Calculated properties

At the PET-OMat-S (machine-learned potential) level, NiAl4 [R-3m, #166] shows a lowest optical-branch frequency at the BZ center (negative for an imaginary mode) of 65.79 cm⁻¹.
According to vdW-DF, Zr2N [Pnnm, #58] has a V/N of 16.7 A^3/atom.
According to vdW-DF3-opt2, HfWSi [Fmmm, #69] has a D(E) averaged from about 0.2 eV below to about 0.2 eV above E_F of 0.658 states/eV per atom.
At the DFT-r2SCAN level, CdS [P42/mnm] (-1.2% uniaxial strain along [110]) shows a V/N of 26.5 A^3/atom. In experiments on unstrained CdS (F-43m), the volume is 24.81 Å³/atom (diffraction).